Simulation summary

Calculations on Al2O3 (space group R-3) (+1% uniaxial strain along [0001]) with rigid-ion Morse (force field) yield a V/N of 9 Å^3/atom. In the lab, unstrained Al2O3 (R-3c) shows a volume of 8.50 Å³/atom (diffraction).
With DFT-LDA, we obtain for rock-salt SnSb (space group Fm-3m) a V/N of 28 Å^3/atom. In the lab, SnSb (Fm-3m) shows a volume of 28.79 Å³/atom (diffraction).
Calculations on ordered Cd0.5Hg0.5Te (space group P3m1, trigonal) (-0.5% uniaxial deformation along [11-20]) with DFT (PBE) yield a V/N of 37 Å^3/atom.
With CHGNet 0.3.0 (machine-learned potential), we obtain for HfVTiO6 (space group P3m1, trigonal) a V/N of 10 Å^3/atom.
With PBE+D3(BJ), we obtain for ZrMoS4 (space group P-6m2, hexagonal) a V/N of 19 Å^3/atom.
With Stillinger-Weber (force field), we obtain for CdZnSSe (space group Pmm2, orthorhombic) ((100) biaxial strain, ε = +1.5%) a V/N of 24 Å^3/atom.
With DFT-LDA, we obtain for Fe2HfTiO6 (space group R3) (at 1.5 GPa) a V/N of 9 Å^3/atom.
With DFT (PBEsol), we obtain for Zr2FeBiTe2 (space group P-4m2) a V/N of 22 Å^3/atom.